Computed values

Task: estimate the LAK result for TiSi2Se6 (P-31m).
Answer: V/N 21 Å³/atom

Experiment gives Ti2Sn (P63/mmc) a volume of 17.81 Å³/atom (diffraction).
Task: estimate the HSE06 result for Ti2Sn (P63/mmc).
Answer: V/N 18 Å³/atom

Q: What does r2SCAN+rVV10 give for TiPd2O6 (P-31m)?
A: The V/N is 10 Å³/atom.

Q: What does LDA give for YScAs2 (R-3m)?
A: The V/N is 21 Å³/atom.

Q: What does r2SCAN+D3(BJ) give for ordered CaGa0.5Al0.5 (R3m)?
A: The V/N is 30 Å³/atom.

Q: What does HSE06 give for HfCuNiAl (P63mc)?
A: The V/N is 15 Å³/atom.

Task: estimate the PBEsol result for NaGaSnO4 (I-4).
Answer: V/N 16 Å³/atom

Task: estimate the HSE12s result for Hf2VAu (P4/mmm).
Answer: V/N 19 Å³/atom

Q: What does optPBE-vdW give for Hg2Zn2SSe3 (R3m)?
A: The V/N is 27 Å³/atom.

Task: estimate the r2SCAN result for BaCu2Al (C2/m).
Answer: V/N 23 Å³/atom

Q: What does PET-OMAD-S (machine-learned potential) give for GaIn2As2Sb (I-4m2)?
A: The V/N is 28 Å³/atom.

Task: estimate the MACE-MPA-0 (machine-learned potential) result for ZrGaAl2 (Fmmm).
Answer: V/N 17 Å³/atom

Q: What does PBEsol give for Nb2Ga (I4/mmm)?
A: The V/N is 17 Å³/atom.

Q: What does PBEsol give for BeAg2GeTe3Se (P1)?
A: The V/N is 26 Å³/atom.

Q: What does HISS+SOC give for MgCd3Hg2S6 (P3m1)?
A: The V/N is 25 Å³/atom.

Experiment gives NaScO2 (R-3m) a volume of 11.77 Å³/atom (diffraction).
Q: What does r2SCAN give for NaScO2 (R3m)?
A: The V/N is 12 Å³/atom.

Q: What does r2SCAN give for ordered C2Si0.5Ge2.5 (Cm)?
A: The V/N is 14 Å³/atom.

Task: estimate the PBEsol result for Hf2Sn2O (P-3m1).
Answer: V/N 19 Å³/atom

Task: estimate the HISS result for ordered Sc0.5In0.5YN2 (C2/m).
Answer: V/N 13 Å³/atom

Q: What does WC give for Ga2PAs (P3m1) (+0.5% biaxial strain in the (0001) plane)?
A: The V/N is 22 Å³/atom.

Task: estimate the PBEsol result for VNb2Pt (P4_2/mmc).
Answer: V/N 16 Å³/atom

When Al2O3 (C2/m) is measured, the volume is 9.37 Å³/atom (diffraction).
Task: estimate the r2SCAN result for theta-Al2O3 (C2/m).
Answer: V/N 9 Å³/atom

Task: estimate the LDA result for ordered CdTe0.5Se0.5 (P-4m2).
Answer: V/N 30 Å³/atom

Task: estimate the optB88-vdW result for Ge3S5Se (Cm) ((001) plane strained biaxially by +3%).
Answer: V/N 22 Å³/atom